Simulation summary

With r2SCAN+SOC, we obtain for the point defect Y_{Sr} in orthorhombic Sr2CaPd4In3 (C222, #21) (substituted fraction x = 1/6) a density of states within about 0.4 eV of the Fermi level of 0.544 states/eV per atom.
With r2SCAN+D4, we obtain for monoclinic Rb2Sr4Bi2O9F (Cm, #8) (pair in the far arrangement) a calculated widest gap near the Fermi level of 1.151 eV and a calculated gap between filled and empty levels of 0.843 eV.
Calculations on hexagonal ScCu5 (P6/mmm, #191) with r²SCAN yield a formation energy of -0.14 eV/atom.
Calculations on Sr2PbO4-type Cd2SnO4 with r2SCAN+D3(BJ) yield a calculated widest gap near the Fermi level of 1.176 eV and a calculated gap between filled and empty levels of 1.176 eV.
With GGA-PBEsol, we obtain for Ga2Al3PAs4 (Imm2) a hole mass (harmonic mean over directions) of 0.210 m_e, a shear modulus (Hill average) of 42.27 GPa, a Young's modulus (Hill average) of 106.5 GPa, a Poisson's ratio (Hill average) of 0.260 and a Vickers hardness (empirical estimate) of 6.383 GPa.
Calculations on the point defect Pb_{In} (site 1 of 5) in monoclinic Cu11In9 (P2/m, #10) (substituted fraction x = 1/18) with r2SCAN+SOC yield a density of states within about 0.4 eV of the Fermi level of 0.245 states/eV per atom.
Calculations on rhombohedral Cu2SnCl6 (R3, #146) with rVV10 yield a calculated widest gap near the Fermi level of 2.430 eV and a calculated gap between filled and empty levels of 0.348 eV.
Calculations on a tetragonal Zr3Se(110) slab (I-4, #82) (thickness t = 7.8 Å) with r²SCAN yield a mean distance to the nearest neighbour of 2.771 Å, a distance between the film's outermost nuclei of 5.832 Å and a shortest distance between two atoms of 2.698 Å.
With HSE, we obtain for a half-Heusler LiMgN(110) slab (thickness t = 7.0 Å) a mean distance to the nearest neighbour of 2.073 Å, a distance between the film's outermost nuclei of 5.830 Å and a shortest distance between two atoms of 2.051 Å.
With optB86b-vdW, we obtain for cubic HfZrMoZn (F-43m, #216) a density of states within about 0.2 eV of the Fermi level of 0.886 states/eV per atom and a mean Fermi velocity of 3.680 10⁵ m/s.
With N12, we obtain for rhombohedral TaW2Mo2 (R-3m, #166) a density of states within about 0.4 eV of the Fermi level of 0.481 states/eV per atom.
Calculations on triclinic Ag4In4Se3S5 (P1, #1) with HSE yield a formation energy of -0.55 eV/atom.
With SOGGA, we obtain for the point defect Ga_{In} in monoclinic Cu3In (C2/m, #12) (substituted fraction x = 1/8) (remark: doubtful: it includes the strain energy of another functional's geometry) a substitution energy of -0.47 eV.
Calculations on an orthorhombic Ta2Si(100) slab (Pnma, #62) (thickness t = 10.1 Å) with MS-PBEl yield a work function of 3.61 eV.
Calculations on an orthorhombic NaNpCO5(100) slab (Pmn2_1, #31) (thickness t = 4.9 Å) with HSEsol yield a calculated band gap of 3.55 eV.
With r²SCAN, we obtain for Sr2VN3 (C2/c) a lattice constant a of 5.704 Å, a lattice constant b of 10.98 Å, a lattice constant c of 12.29 Å and a β of the conventional cell of 90.85 °. As measured, it has a = 5.71, b = 10.952, c = 12.288 Å (powder X-ray diffraction, on the paper's own axes).
Calculations on O substituting for S in Cs2NbSBr5 (I4mm) (1 in 4) with CAM-B3LYP yield a calculated widest gap near the Fermi level of 5.355 eV and a calculated gap between filled and empty levels of 5.355 eV.
With GGA-PBEsol, we obtain for La substituting for Y (14-fold site) in MgY4Zn2Al (R-3m) (1 in 16) a substitution energy of 0.28 eV.
Calculations on orthorhombic Ti2TaMoCo8 (Pmm2, #25) with v2-sregTM yield a density of states within about 0.4 eV of the Fermi level of 1.411 states/eV per atom, a spin polarisation near the Fermi level of -19.47 % and a largest spin moment on one atom of 0.650 μB.
Calculations on a neutral Zr vacancy (site 3 of 3) in Zr5Cu3 (P4/mmm) (32-atom cell, Cu-rich) with r²SCAN yield a formation energy of 2.87 eV.
With r²SCAN, we obtain for Ca8CuNi3 (Pm) a density of 2.638 g/cm³, a mean distance to the nearest neighbour of 2.741 Å, a lattice constant a of 6.014 Å, a lattice constant b of 4.023 Å, a lattice constant c of 14.58 Å and a β of the conventional cell of 90.02 °.
Calculations on tetragonal YC2 (I4/mmm, #139) with OFR2 yield a density of states within about 0.4 eV of the Fermi level of 0.264 states/eV per atom.
Calculations on a trigonal CsGaBiH(11-20) slab (P3m1, #156) (thickness t = 9.1 Å) with HSE (remark: doubtful: it includes the strain energy of another functional's geometry) yield a surface energy of 0.28 J/m2.
Calculations on the point defect Ge_{Al} (5-fold site) in orthorhombic La2Zn5Al3 (C222, #21) (substituted fraction x = 1/9) with MS1 yield a density of states within about 0.4 eV of the Fermi level of 0.392 states/eV per atom.
With HSE, we obtain for orthorhombic Cu2HgSiTe2S2 (Fmm2, #42) a volume of 23.9 Å³/atom.
With GGA-PBEsol, we obtain for the neutral point defect V_{Ti} in cubic TiNi7 (Fm-3m, #225) (periodic cell with 32 atoms) a density of states within about 0.4 eV of the Fermi level of 1.418 states/eV per atom, a spin polarisation near the Fermi level of -28.12 %, a net spin moment of the cell of 8.021 μB and a largest spin moment on one atom of 0.392 μB.
Calculations on rhombohedral Mn2Fe5Co (R3m, #160) with r²SCAN yield a lattice constant a of 2.421 Å and a lattice constant c of 47.48 Å.
With SevenNet-0 (machine-learned potential), we obtain for a hexagonal Sr2LaAg6(10-10) slab (P6/mmm, #191) (thickness t = 21.3 Å) a surface energy of 0.55 J/m2.
Calculations on the (100) surface of Cs5F4Cl (C2/m) (12.5 Å film) with EV93 yield a calculated band gap of 3.17 eV.
Calculations on an orthorhombic Nb2MoGe6(001) slab (C222, #21) (thickness t = 13.4 Å) with r²SCAN yield a mean distance to the nearest neighbour of 2.579 Å, a distance between the film's outermost nuclei of 11.49 Å and a shortest distance between two atoms of 2.546 Å.
Calculations on a neutral Mn vacancy in MnFeAl2 (Cmcm) (32-atom cell, from the pure elements) with GGA-PBEsol yield a formation energy of 0.16 eV.
Calculations on Na substituting for Zr in ZrTiAu6 (C2/m) (1 in 4) with PET-OMAD-S (machine-learned potential) yield a substitution energy of 1.50 eV.